First-principles data

- Sr2IrH5 (I4mm, tetragonal): LDA bulk modulus 52 GPa
- C9H8BrNO2 (P-1, triclinic), under 6 GPa: r2SCAN+D4 volume 8.2 Å³/atom; vs lab value: C9H8BrNO2 (P-1) at ambient pressure: volume = 11.08 Å³/atom (296 K, diffraction)
- SiO2 (P6322): r2SCAN volume 15.7 Å³/atom; vs lab value: SiO2 (P3221): volume = 12.56 Å³/atom (298 K, diffraction)
- In2BiSb (P2_1/m, monoclinic), (100) plane strained biaxially by +0.75%: PBEsol mean in-plane stress, positive in tension 0.376 GPa
- CsRbSn2O3 (R-3m, rhombohedral): PBEsol volume 24.4 Å³/atom
- BaPt3Cu2 (P6/mmm, hexagonal): mBEEF density of states within about 0.2 eV of the Fermi level 0.505 states/eV per atom
- MgHfYAg (P4mm, tetragonal), fixed MgHfZrAg cell: TM density of states within about 0.2 eV of the Fermi level 1.058 states/eV per atom, mean Fermi velocity 2.775 10⁵ m/s
- ilmenite-type CuVO3 (R-3, rhombohedral): HSE06 onset of strong absorption (10 per μm) 1.903 eV, reflectance at 589 nm 39.32 %, refractive index at 589 nm 3.941, extinction coefficient at 589 nm 1.252, refractive index at 193 nm 1.585, extinction coefficient at 193 nm 1.356
- FeMn3Ni3 (P1): PBEsol net moment 0.00 μB/atom
- CoIn2 (Fddd, orthorhombic), under 7.5 GPa: r2SCAN volume 16.9 Å³/atom; vs lab value: CoIn2 (Fddd) at ambient pressure: volume = 18.46 Å³/atom (diffraction)
- Cu3TaS3Te (R3m): r2SCAN volume 22.1 Å³/atom
- CdAlBSnO6 (R3, rhombohedral): PBEsol volume 11.3 Å³/atom